According to GGA-PBE, a neutral native Al interstitial (Al_i) in Al2GaAs3 [Imm2] (30-atom cell, from the pure elements) (remark: doubtful: it includes the strain energy of another functional's geometry) has a formation energy of 3.37 eV.
At the GGA-PBE level, the CoFe3B2 (110) surface [Fmm2] (7.2 Å film) shows a mean distance to the nearest neighbour of 2.046 Å, a distance between the film's outermost nuclei of 6.491 Å and a shortest distance between two atoms of 1.915 Å.
At the GGA-PBE level, the (001) surface of Fe2CoO3 [I4/mmm] (12.6 Å film) (remark: doubtful: it includes the strain energy of another functional's geometry) shows a surface energy of 0.49 J/m2.
According to optB88-vdW, BiSnSbTe4 [R3m] has a computed band gap of 0.29 eV.
According to r2SCAN+D3(BJ), Al3Ga3P2As4 [Cm] has a computed widest gap near the Fermi level of 1.453 eV and a computed gap between filled and empty levels of 1.453 eV.
According to GGA-PBEsol, neutral H at an interstitial site (H_i) in B2PAs [P-4m2] (32-atom cell, from the pure elements) has a formation energy of 2.23 eV.
At the GGA-PBE level, the (100) surface of TiSiO4 [Cmmm] (15.7 Å film) shows an electron affinity of 6.57 eV.
At the HSE06@PBE level, the Mg3SSeTe (11-20) surface [P3m1] (4.2 Å film) shows an ionization energy of 6.69 eV.
According to HSE06@PBE, the SnOS (001) surface [P213] (8.6 Å film) has a computed smallest direct gap of 1.588 eV.
At the DFT-LDA level, a nanosheet of copper monoiodide-V (2 layers) shows a hole mass (harmonic mean over directions) of 0.566 m_e.
According to GGA-PBEsol, GeSnO4 [C2] has a formation energy of -1.51 eV/atom.
According to r2SCAN meta-GGA, a Sb dopant on a Mn site (Sb_Mn) in manganese monoselenide (MnSe) [R-3m] (1 in 14) has a net spin moment of the cell of 4 μB and a largest spin moment on one atom of 4.357 μB.
According to HSE06@PBE, spinel zinc gallium oxide [Fd-3m] has a computed widest gap near the Fermi level of 4.019 eV and a computed gap between filled and empty levels of 4.019 eV.
According to r2SCAN meta-GGA, the (11-20) surface of GaAlNAs [P3m1] (7.1 Å film) has an ionization energy of 5.18 eV.
According to r2SCAN meta-GGA, the (010) surface of HfNiGeSi [P21/m] (5.5 Å film) has a work function of 4.47 eV.
According to GGA-PBE, an As dopant on a Te site (As_Te) (site 4 of 4) in a sheet of MoWTe4 (4.17% As) has a density of states within about 0.4 eV of the Fermi level of 0.293 states/eV per atom.
According to GGA-PBEsol, the wurtzite cadmium(II) selenide (10-10) surface [P63mc] (14.9 Å film) has a surface energy of 0.30 J/m2.
At the PBE+D3 level, the AlGa3S6 (010) surface [Cm] (5.5 Å film) (remark: doubtful: the cells may differ in a second way, such as a distortion that only some of them made, so their differences needn't come from the stated change) shows an electron affinity of 4.33 eV.
At the r2SCAN meta-GGA level, the ZnCd3S2Se2 (010) surface [Cm] (10.4 Å film) shows an electron affinity of 4.19 eV.
According to BLYP, IrAl [R-3m] has a density of states within about 0.4 eV of the Fermi level of 0.524 states/eV per atom.
At the PET-OMAD-S (machine-learned potential) level, Sn2SiGe3 [Cm] shows a shear modulus (Hill average) of 28.53 GPa, a Young's modulus (Hill average) of 73.28 GPa, a highest zone-centre vibration of the computed cell of 360.8 cm⁻¹ and an energy of mixing from SnSi2 and SnGe2 in the C2/m structure of 4.713 meV/atom.
According to GGA-PBEsol, neutral As on the Ga site (As_Ga) (site 1 of 7) in Ga7As3Sb4 [P1] (28-atom cell) has a computed gap between filled and empty levels of 0.000 eV.
At the GGA-PBEsol level, cuprite red copper oxide shows a volume of 12.6 Å³/atom. In experiments on it, the volume is 12.96 Å³/atom (diffraction).
According to r2SCAN meta-GGA, GaAlNaKTe4 [I222] has a hole mass (harmonic mean over directions) of 0.563 m_e.
According to r2SCAN+rVV10, γ''-iron mononitride has a density of states within about 0.4 eV of the Fermi level of 0.553 states/eV per atom.
At the DFT-LDA level, a (001) slab of elemental silicon (Si) (4.1 Å film, hydrogen-capped) shows an ionization energy of 5.70 eV.
At the GGA-PBEsol level, the Ga2CuSiN4 (11-20) surface [P-6m2] (6.4 Å film) shows a surface energy of 1.80 J/m2.
At the GGA-PBEsol level, TaNb3P4 [Cm] shows a formation energy of -1.08 eV/atom.
According to GGA-PBE, a neutral vacant O site (Va_O) in a sheet of ZnH2O2 (35-atom cell, from the pure elements) has a formation energy of 3.35 eV.
According to GGA-PBEsol, a Bi dopant on a S site (Bi_S) (next to 3 Rh) in a sheet of SbRhS4 (6.25% Bi) has a height between the outermost atoms of 3.490 Å, a mean distance from the doped site to its 3 nearest neighbours of 2.736 Å and a change in area per atom of -1.495 %.
According to vdW-DF-cx, V2TaMoC4 [C2/m] (remark: doubtful: it includes the strain energy of another functional's geometry) has a formation energy of -0.47 eV/atom.
According to DFT-LDA, a nanosheet of 1T-Nb2CS2 [P-3m1] (3 layers) has a density of states within about 0.2 eV of the Fermi level of 0.259 states/eV per atom.